Calculations on K2NiF4-type Ba₂ZrS₄ with revTPSS yield an atomic volume of 27.9 A^3/atom.
Calculations on orthorhombic LiBH₄ with rVV10 yield an atomic volume of 8.3 A^3/atom.
Calculations on Ni31Si12 [P321] with HSEsol yield an atomic volume of 10.3 A^3/atom. In experiments on it, the volume is 11.01 Å³/atom (diffraction).
Calculations on pyrite-type PtSb₂ [Pa-3] with AM05 yield an atomic volume of 22.4 A^3/atom. Measurements on PtSb2 (Pa-3) find a volume of 22.28 Å³/atom (diffraction).